ZnSe (zinc(II) selenide) (P6_3/mmc, No. 194) by DFT (LDA) => density of states within about 0.2 eV of the Fermi level 0.166 states/eV per atom, mean Fermi velocity 3.798 10⁵ m/s, energy relative to the wurtzite structure 272.4 meV/atom
Al2GaCuLa (Imm2, No. 44) by MACE-MPA-0 (machine-learned potential) => volume 19.6 Å³/atom
SrKCO3F (P-6m2, No. 187) by DFT (LDA) => energy of formation -2.76 eV/atom
ThCr2Si2-type Ni2LaAs2, ε_biax = +0.75% in the (001) plane by hybrid DFT (HSE06) => volume 17.1 Å³/atom
AlZr4AsN2 (P-6m2, No. 187) by MS-B86bl => energy of formation -1.21 eV/atom
ZnLiNaGeSe4 (Pc, No. 7) by DFT-PBEsol => volume 25.2 Å³/atom
Cu2AlBSe4 (I-4), +1.5% uniaxial strain along [001] by evGW0@PBEsol => calculated band gap 2.42 eV
Sn2CuPd2 (P-3m1, No. 164) by DFT (r2SCAN) => lowest optical phonon at the zone centre (negative if imaginary) 75.99 cm⁻¹
Hg2Tl2RbCsS4 (P2, No. 3) by DFT (LDA) (remark: doubtful: it includes the strain energy of another functional's geometry) => energy of formation -0.56 eV/atom
PdHf (Cmcm, No. 63) by DFT (r2SCAN) => lattice constant a 3.296 Å, lattice constant b 10.31 Å, lattice constant c 4.351 Å, density 12.80 g/cm³, mean distance to the nearest neighbour 2.770 Å; vs experiment: a = 3.33, b = 10.34, c = 4.29 Å (polycrystal, Rietveld refinement, on the paper's own axes)
CaAg4P2 (R-3m, No. 166) by PET-OMat-S (machine-learned potential) => shear modulus (Hill average) 20.62 GPa, Young's modulus (Hill average) 56.27 GPa, elastic constant C11 119.9 GPa, elastic constant C12 75.72 GPa, elastic constant C13 40.91 GPa, elastic constant C33 87.67 GPa
AcF2I (P-3m1), -1.6% uniaxial strain along [1-100] by r2SCAN+D3(BJ) => energy relative to the unstrained cell 1.754 meV/atom, uniaxial stress, positive in tension -1.474 GPa
CaMg3 (Fm-3m, No. 225), in the unit cell of Mg3La by HISS => density of states within about 0.2 eV of the Fermi level 0.448 states/eV per atom, mean Fermi velocity 8.545 10⁵ m/s
Cu4Si (I4/m, No. 87) by PET-MAD-S 1.6 (machine-learned potential) => elastic constant C44 77.28 GPa, Poisson's ratio (Hill average) 0.335, longitudinal speed of sound in a polycrystal 5.087 km/s, transverse speed of sound in a polycrystal 2.534 km/s, elastic Debye temperature 374.3 K
Mg2SrP2O8 (R-3, No. 148) by hybrid DFT (HSE06) => calculated band gap 7.43 eV
BiSrCsBr6 (P312, No. 149), ε_biax = +0.8% in the (11-20) plane by r2SCAN+D4 => mean electronic relative permittivity 2.874, long-wavelength refractive index (mean over directions) 1.695
SnCd4SiO8 (P2/m, No. 10) by HISS => volume 11.6 Å³/atom
CSn3 (P3m1) by GAM => volume 25.4 Å³/atom
V2BiScO8 (I-4m2, No. 119) by SG4 => mean electron mass 1.32 m_e
Mg5SSe4 (Immm, No. 71), uniaxially strained by +3.6% along [010], zero transverse strain by PET-OMat-S (machine-learned potential) => energy relative to the unstrained cell 8.599 meV/atom, uniaxial stress, positive in tension 3.489 GPa
ScSeF (C2/m, No. 12), ε_biax = +1.5% in the (001) plane by G0W0+BSE => binding energy of the lowest direct exciton 0.354 eV, refractive index at 589 nm with excitons 2.538
YAlO2S (P4mm) by DFT (r2SCAN) => volume 14.6 Å³/atom
CdLi2SiTe4 (I-42m, No. 121) by PET-OMAD-S+D3(BJ) (machine-learned potential) => shear modulus (Hill average) 10.61 GPa, Young's modulus (Hill average) 28.76 GPa, elastic constant C11 45.10 GPa, elastic constant C12 31.40 GPa, elastic constant C13 26.29 GPa, elastic constant C33 41.64 GPa
InGaAsBi (P3m1, No. 156) by PET-OMAD-S (machine-learned potential) => energy of formation -0.07 eV/atom
Mo4W5 (P-3m1), +4.5% shear strain between [1-100] and [0001] by AM05 (remark: doubtful) => energy relative to the unstrained cell 15.75 meV/atom
AuPtCaSr (C2, No. 5) by hybrid DFT (HSE06) => volume 26.3 Å³/atom
alpha-zinc diphosphide (P4_32_12, No. 96), [001]–[100] shear strain: +4.5% by DFT-PBEsol => energy relative to the unstrained cell 5.708 meV/atom, shear stress 2.096 GPa
NbTi2Ru (P4/mmm) by PET-OMat-S (machine-learned potential) => bulk modulus 161 GPa
PtWS3Se (Cm, No. 8) by r2SCAN+rVV10 => lowest optical phonon at the zone centre (negative if imaginary) 45.38 cm⁻¹
Sn3TiS4Se4 (P3m1, No. 156) by rVV10 (remark: doubtful: the gap is so narrow that the bands may be inverted) => mean electron mass 0.81 m_e
ferroelectric LiNbO3 (R3c), +0.5% biaxial strain in the (11-20) plane by hybrid DFT (HSE06) (remark: without LO-TO splitting) => top optical phonon 912 cm-1; vs experiment: unstrained LiNbO3 (R-3): highest zone-centre phonon 738 cm⁻¹ (powder, Raman scattering)
Zr3Ti3Sn2P (P-62m) by PET-OMat-S (machine-learned potential) => volume 19.5 Å³/atom